Hg3Mg2Te7Zn2 [R3m]; WC (remark: doubtful: it includes the strain energy of another functional's geometry); formation energy: -0.37 eV per atom
F6Li2NaW [R-3]; SevenNet-l3i5 (machine-learned potential); shear modulus (Hill average): 14.05 GPa; Young's modulus (Hill average): 37.74 GPa; elastic constant C11: 57.58 GPa; elastic constant C12: 19.80 GPa; elastic constant C13: 34.24 GPa; elastic constant C33: 85.10 GPa
MnZn6 [Cmmm]; GGA-PBEsol; density: 7.297 g/cm³; mean distance to the nearest neighbour: 2.582 Å; lattice constant a: 6.618 Å; lattice constant b: 7.897 Å; lattice constant c: 3.895 Å; mean distance from the Zn site to its first shell of neighbours: 2.782 Å
C22H12S2 [P21], under 2 GPa; M06-SX; calculated smallest direct gap: 2.304 eV
C2PtU2 [I4/mmm]; r²SCAN (remark: doubtful); formation energy: -0.54 eV per atom
RbScTe2 [R-3m]; GGA-PBEsol; formation energy: -1.24 eV per atom
Ba2InO4 [I4/mmm]; GGA-PBEsol; density of states within about 0.2 eV of the Fermi level: 1.064 states/eV per atom; shear modulus (Hill average): 43.64 GPa; Young's modulus (Hill average): 113.4 GPa; elastic constant C11: 158.4 GPa; elastic constant C12: 53.74 GPa; elastic constant C13: 63.57 GPa
Ca2GeO6Ti [I4/m]; MS2; formation energy: -2.92 eV per atom
Ba2CrO6U [Fm-3m]; HSE; calculated band gap: 3.82 eV
ordered Ba0.8Ca0.2Te [R-3m], (0001) plane strained biaxially by +3%; r2SCANh; calculated smallest direct gap: 2.862 eV
BaO3Rh [P63/mmc]; HSE; volume: 14.2 Å³ per atom
AuNi2Sn [F-43m]; r²SCAN; volume: 14.8 Å³ per atom
CNNbW [P3m1], under 6 GPa; GGA-PBEsol; volume: 10.4 Å³ per atom
ordered Sc0.6In0.4N [Immm]; GGA-PBEsol; mean electron effective mass: 0.29 electron masses
Bi2Ge2Te5 [P1], P1 ordered phase, 44% dissimilar pairs; GW (G₀W₀@r2SCAN); calculated band gap: 0.69 eV
BrSbSe [P63mc]; HSE06+D3; bulk modulus: 19 GPa
CdHgZn2Te4 [Pm]; GGA-PBEsol; formation energy: -0.32 eV per atom
Cu3Na2P2Rb [R-3m]; GGA-PBEsol; lattice constant a: 5.300 Å; lattice constant c: 19.65 Å; density: 4.001 g/cm³; mean distance to the nearest neighbour: 2.598 Å
V4TiC5 [R-3m]; PET-OMat-S (machine-learned potential); lowest optical phonon at the zone centre (negative if imaginary): 137.6 cm⁻¹
rocksaline MgN2W; HSE; bulk modulus: 288 GPa
Pb3SSeTe [Imm2], with the lattice vectors of Sn3SSeTe; r²SCAN; mean distance to the nearest neighbour: 2.990 Å; mean distance from the Pb site to its 6 nearest neighbours: 3.065 Å
C24H20O4 [P21/c], under 2 GPa; r2SCAN+D3(BJ); volume: 8.1 Å³ per atom [expt.: C24H20O4 (P21/c) at ambient pressure: volume = 9.59 Å³/atom (270 K, diffraction)]
CoFe6Ni4Pt [Amm2]; EAM (force field); shear modulus (Hill average): 47.67 GPa; Young's modulus (Hill average): 129.1 GPa; Poisson's ratio (Hill average): 0.353; longitudinal speed of sound in a polycrystal: 4.601 km/s; transverse speed of sound in a polycrystal: 2.191 km/s; elastic Debye temperature: 325.2 K
CuVO3 [Im-3], +1.6% biaxial strain in the (111) plane, other dimensions held; GGA-PBEsol; density of states within about 0.4 eV of the Fermi level: 0.590 states/eV per atom; energy relative to the unstrained cell: 6.974 meV/atom; mean in-plane stress, positive in tension: 8.019 GPa
MgCdZnSe3 [P63mc], at 3 GPa; GW (G₀W₀@HSE06); onset of strong absorption (10 per μm): 4.117 eV; reflectance at 589 nm: 16.20 %; refractive index at 589 nm: 2.347; extinction coefficient at 589 nm: 0.000; refractive index at 193 nm: 2.718; extinction coefficient at 193 nm: 1.527
Fe3Ni7 [C2/m], biaxially strained by +4.5% in the (001) plane, cell otherwise fixed; GGA-PBEsol; net magnetic moment: 1.31 μB per atom [expt.: unstrained Fe0.3Ni0.7 (alloy, Fm-3m): saturation moment per atom = 1.26 μB (magnetisation)]
Co4GeMn2Si [P4/mmm], (001) plane strained biaxially by +1%; MACE-MPA-0 (machine-learned potential); volume: 11.5 Å³ per atom
MgN2Ti [P3m1]; PET-OMat-S (machine-learned potential) (remark: without LO-TO splitting); highest zone-center phonon frequency: 679 cm⁻¹
Ag3Pt2 [I4/mmm], with the lattice vectors of Pt2Pd3; GGA-PBEsol; bulk modulus: 262 GPa
Pd2PuSi2 [I4/mmm], biaxially strained by +2.4% in the (110) plane, cell otherwise fixed; LDA+SOC; net magnetic moment: 0.00 μB per atom
Eu2STe [Pmc21]; GGA-PBEsol; bulk modulus: 40 GPa
Cd4PbSe5 [Imm2], uniaxial strain ε = -4.5% along [001]; PET-MAD-S 1.6+D3(BJ) (machine-learned potential); energy relative to the unstrained cell: 1.839 meV/atom; uniaxial stress, positive in tension: -0.357 GPa